Simulation summary

crystal, symmetry, case, functional, remark, result, observed
Mn₂RuO₄, Cmce, -, PBE+U, -, ΔHf -1.57 eV per atom, -
BaSrHfTiO6, Pmmm, "+1% biaxial strain in the (001) plane, other dimensions held", PBE, -, nearest-neighbor distance averaged over all atoms 2.195 Å; d_min(Hf–first shell) 2.075 Å; distance from hafnium to the furthest atom in its first coordination sphere 2.105 Å, -
Ga₂NP, P3m1, -, PBE, -, volume 16.1 A^3/atom, -
RuRhCo2, P2/m, -, PBEsol, doubtful, ⟨vF⟩ 2.228 10⁵ m/s, -
K₂BiAsSnS₆, P3, -, LDA, -, ΔHf -0.72 eV per atom, -
Sr2ZrRuO6, I4/m, at 4.5 GPa, PBEsol, -, volume 12.5 A^3/atom, -
Ti₂CN, P4/mmm, -, GFN1-xTB (tight binding), -, volume 9.5 A^3/atom, -
LuMn₄Al₈, I4/mmm, -, PBE, -, maximum site-projected spin moment 1.720 Bohr magnetons, -
Bi2TiFeO6, Amm2, -, r2SCAN, -, lattice parameter along the a axis 7.244 Å; unit-cell parameter b 6.203 Å; lattice parameter c 6.378 Å; calculated density 7.158 g cm⁻³; nearest-neighbor distance averaged over all atoms 1.927 Å, -
CuGaS₂, P3m1, (0001) in-plane biaxial strain of -1.5%, PET-MAD-S 1.6 (machine-learned potential), -, volume 18.4 A^3/atom, unstrained CuGaS2 (I-42d): volume = 18.75 Å³/atom (diffraction)
GeSSe, P3m1, keeping the SnSSe lattice, PBE+D3(BJ), -, lowest ω_opt(Γ) (< 0 if imaginary) 131.6 cm-1, -
TaSnPtS₆, P3m1, -, rev-vdW-DF2, -, lattice parameter along the a axis 3.537 Å; lattice parameter c 16.94 Å; calculated density 6.217 g cm⁻³; nearest-neighbor distance averaged over all atoms 2.486 Å; d_min(Sn–first shell) 2.555 Å; distance from tin to the furthest atom in its first coordination sphere 2.556 Å, -
SnSSe, -, sheet, r2SCAN, doubtful, ionization potential 5.92 eV, -
BaSrHf₂O₆, P4/mmm, -, PBEsol, -, ΔHf -3.46 eV per atom, -
Zn₂SSe, P3m1, -, SevenNet-0 (machine-learned potential), -, volume 21.9 A^3/atom, -
NaAg₄Sb₂, R-3m, -, WC, -, calculated E_gap 0.00 eV, -